Formula & Symmetry & System & Method & Remark & Result & lab value \\
\hline
tetragonal CaO$_6$Sn$_2$Sr & No. 123 & - & DFT-PBEsol & - & calculated energy band gap 1.48 eV & - \\
orthorhombic Cs3KRb2Cl3Br3 & Cmm2 & (010) in-plane biaxial strain of +1.2% & DFT-PBE & - & E$_{strain}$ 0.662 meV atom⁻¹; average in-plane stress (tensile positive) 0.278 GPa & - \\
orthorhombic CrO$_3$Zr & No. 62 & - & r²SCAN+rVV10 & not the ground state & maximum local spin moment 3.673 μB & - \\
Ag2TaNbO6 & R-3 & - & HSE06@PBE & - & calculated energy band gap 3.52 eV & - \\
rhombohedral GaIn$_2$N$_5$Sc$_2$ & No. 160 & (0001) plane strained biaxially by +1%, remaining dimensions unchanged & DFT-PBEsol & - & effective mass of electrons 0.34 m_0 & - \\
hexagonal boron nitride & No. 187 & (0001) plane strained biaxially by +3%, remaining dimensions unchanged & r²SCAN+rVV10 & - & E$_{strain}$ 51.31 meV atom⁻¹; average in-plane stress (tensile positive) 29.69 GPa & - \\
wurtzite cadmium sulphide & - & (0001) in-plane biaxial strain of +1.6% & SevenNet-0 (machine-learned potential) & - & volume 26.7 Å^3/atom & unstrained CdS (P63mc): volume = 25.12 Å³/atom (diffraction) \\
rhombohedral AlCo$_8$Mo$_3$ & No. 160 & - & PET-OMat-S (machine-learned potential) & - & volume 11.9 Å^3/atom & - \\
cubic germanium & No. 206 & (110) in-plane biaxial strain of +1.5% & DFT-PBE & - & calculated energy band gap 0.00 eV & - \\
germanium monosulfide & - & ultrathin sheet & DFT (LDA) & doubtful: it relaxed to a cell whose proportions differ from the given one's by over 8% & electron affinity χ 3.46 eV & - \\
monoclinic GeIr$_2$Pd$_2$Si$_3$ & No. 6 & - & DFT-PBEsol & - & volume 14.8 Å^3/atom & - \\
cubic Cu$_3$Ga & No. 221 & cell parameters taken from Ni$_3$Ga & DFT-r2SCAN & - & DOS near E$_F$ (about ±0.2 eV) 0.261 states/eV per atom; average electron speed at the Fermi level 11.75 10⁵ m/s & - \\
orthorhombic BiCl$_2$CuSe & No. 63 & - & MS2 & doubtful: it includes the strain energy of another functional's geometry & enthalpy of formation -0.53 eV/atom & - \\
SnGe & Fmmm & +4.5% biaxial strain in the (001) plane & WC & - & calculated energy band gap 0.00 eV & - \\
hexagonal CrS$_4$Ta & No. 187 & - & optB88-vdW & - & DOS near E$_F$ (about ±0.2 eV) 0.447 states/eV per atom & - \\
trigonal C$_3$NbTaW & No. 156 & - & DFT-r2SCAN & doubtful: the k-mesh, or the interpolation on it, may be too coarse & DOS near E$_F$ (about ±0.2 eV) 0.393 states/eV per atom & - \\